DFT results

Formula & Space group & Functional & Remark & Formation energy from the elements [eV per atom] & experiment \\
\hline
rhombohedral CuInAsCl & R3m, #160 & DFT-PBEsol & - & -0.21 & - \\
In2AlBi3 & P3m1 & MACE-MPA-0 (machine-learned potential) & - & 0.05 & - \\
orthorhombic B3AlP3Sb & Amm2, #38 & DFT-PBEsol & doubtful: it includes the strain energy of another functional's geometry & 0.14 & - \\
trigonal ScAl3N4 & P3m1, #156 & DFT (r2SCAN) & doubtful: it includes the strain energy of another functional's geometry & -1.66 & - \\
monoclinic NbPtS4 & C2/m, #12 & PBE+D3(BJ) & - & -0.64 & - \\
MnTe2 & P63/mmc & DFT (r2SCAN) & doubtful: it includes the strain energy of another functional's geometry & -0.28 & MnTe2 (Pa-3): formation enthalpy -124.7 kJ/mol (powder, 298 K, EMF with liquid electrolyte) \\
rhombohedral Y4IrCuZn2 & R-3m, #166 & DFT (r2SCAN) & - & -0.51 & - \\
orthorhombic Mo2VReS8 & Pmm2, #25 & DFT (LDA) & - & -1.05 & - \\
orthorhombic Ti3Nb3Ga2 & Pmm2, #25 & WC & doubtful: it includes the strain energy of another functional's geometry & -0.28 & - \\
triclinic NiV2O6 & P-1, #2 & PBE+U & - & -2.09 & - \\
tetragonal Tb4CoP & P4/mcc, #124 & DFT-PBE & - & -0.48 & - \\
rhombohedral SrAg2ZrSn2 & R3m, #160 & MACE-MPA-0 (machine-learned potential) & - & -0.29 & - \\
BaNi2As2 & C2/m & AM05 & doubtful: it includes the strain energy of another functional's geometry & -0.65 & - \\
stishovite (SiO2) & P4_2/mnm, #136 & WC & doubtful: it includes the strain energy of another functional's geometry & -2.77 & formation enthalpy -874.4 kJ/mol, or -3.0207 eV/atom (stishovite, 298 K) \\
trigonal TaSnSi & P3_212, #153 & DFT-PBEsol & - & -0.15 & - \\
AlMoN2 & P-3m1 & SCAN & doubtful: it includes the strain energy of another functional's geometry & -0.80 & - \\
tetragonal NaMo2O4 & I4_1/amd, #141 & WC & doubtful: it includes the strain energy of another functional's geometry & -1.66 & - \\
monoclinic Co2Pt2SiGe & Pm, #6 & vdW-DF-cx & doubtful: it includes the strain energy of another functional's geometry & -0.39 & - \\
CuBiS2 & R3m & AM05 & - & -0.05 & CuBiS2 (Pnma): formation enthalpy -138.2 kJ/mol, or -0.3581 eV/atom (298 K, EMF) \\
trigonal In3Ga3N4As2 & P3m1, #156 & PET-MAD-S 1.6 (machine-learned potential) & - & -0.07 & - \\
ZrNi3 & Pm-3m & AM05 & - & -0.45 & - \\
rhombohedral GeSn2C2 & R3m, #160 & r2SCAN+rVV10 & doubtful: it includes the strain energy of another functional's geometry & 0.67 & - \\
orthorhombic CrGeO4 & Cmmm, #65 & DFT-PBE & - & -1.72 & - \\
cubic Cs3LaBr6 & Fm-3m, #225 & DFT (r2SCAN) & - & -2.21 & - \\
orthorhombic TiCoGe2 & Pmn2_1, #31 & DFT-PBEsol & - & -0.36 & - \\
rhombohedral ScBiMn2O6 & R3, #146 & DFT-PBEsol & - & -2.05 & - \\
tetragonal SrInVO4 & I4mm, #107 & DFT-PBEsol & - & -2.21 & - \\
δ′-NbN & P6_3/mmc, #194 & MACE-MPA-0 (machine-learned potential) & - & -1.11 & NbN (phase not stated): formation enthalpy -59 kcal/mol, or -1.28 eV/atom (298 K) \\
tetragonal LuScO3 & I4/mcm, #140 & DFT-PBE & - & -3.22 & - \\
monoclinic HfZrN2 & C2/m, #12 & DFT (r2SCAN) & - & -2.00 & - \\
cubic LaGaSe3 & Pm-3m, #221 & PBE+D3(BJ) & doubtful: it includes the strain energy of another functional's geometry & -0.92 & - \\
orthorhombic Er3Co2Si2 & Pbcm, #57 & DFT-PBE & - & -0.67 & - \\